Simulation summary

Crystal & Space group & System & Theory & Remark & Result & experiment \\
\hline
SnPtSe4 & - & sheet & revPBE & - & CBM depth below vacuum 4.45 eV & - \\
(010) CoFe surface & #65 & 12.1-Å-thick slab & RPBE & - & work function Φ 4.47 eV & - \\
wurtzite ZnS & P63mc & (10-10) surface, 16.2 Å film & revPBE+D3 & - & ionization energy 5.87 eV & ZnS (phase not stated): ionisation energy = 7.5 eV \\
Sb4Se5S & - & sheet & PBE0@PBE & - & ionization energy 6.02 eV & - \\
YNbO4 & #4 & - & LAK & - & theoretical band gap 3.14 eV & YNbO4 (C2/c): band gap = 4.1 eV \\
CaMn2Si4O12 & #5 & neutral vacant O site (Va_O) (site 3 of 6), supercell size: 38 atoms & r²SCAN & - & average nearest-neighbor outward relaxation at the defect site -0.078 Å; maximum host-atom displacement 0.125 Å & - \\
P-Cu2WS4 & - & ultrathin sheet, thickness of 2 layers & optB88-vdW & - & theoretical band gap 1.49 eV & Cu2WS4 (I-42m): optical gap = 2.1 eV (roughly, at an unstated temperature, by diffuse reflectance, on a powder) \\
CoNiSi2 & #26 & neutral vacant Si site (Va_Si) (next to 2 Co, 4 Ni and 2 Si), supercell size: 32 atoms & GGA-PBEsol & - & average nearest-neighbor outward relaxation at the defect site -0.007 Å; maximum host-atom displacement 0.142 Å & - \\
(11-20) Pb3Si5 surface & #160 & 6.4-Å-thick slab & DFT-LDA & - & work function Φ 4.50 eV & - \\
(001) Ta3N5 surface & #63 & 15.5-Å-thick slab & GGA-PBE & - & theoretical smallest direct gap 1.387 eV & - \\
SnF2 & #92 & - & DFT-LDA & - & theoretical band gap 3.12 eV & - \\
3R-MoS2 & - & ultrathin sheet, 1L & PBE+D3(BJ) & - & CBM depth below vacuum 4.16 eV & MoS2 (P63/mmc): electron affinity = 4 eV \\
(001) MnFe2CoNi2 surface & #10 & 6.1-Å-thick slab & GGA-PBE & doubtful & spin polarisation in the vicinity of the Fermi level -28.13 % & - \\
(110) ordered Cd0.5Zn0.5Te surface & #122 & 6.7-Å-thick slab & GGA-PBE & - & surface formation energy 0.27 J/m2 & - \\
YScSiO5 & C2 & F substituting for O (site 3 of 10), 1 in 20 & r²SCAN & - & net spin magnetic moment per cell 1 μ_B; maximum spin magnetic moment on a single atom 0.271 μ_B & - \\
ordered Mg0.2Zn0.8O & #119 & - & PBEsol+D3 & - & theoretical largest spacing between adjacent energy levels near the Fermi level 1.221 eV; theoretical E_LUMO − E_HOMO 1.221 eV & Mg0.2Zn0.8O (wurtzite, P63mc): band gap = 3.58 eV (film, 300 K, UV-Vis transmittance and reflectance) \\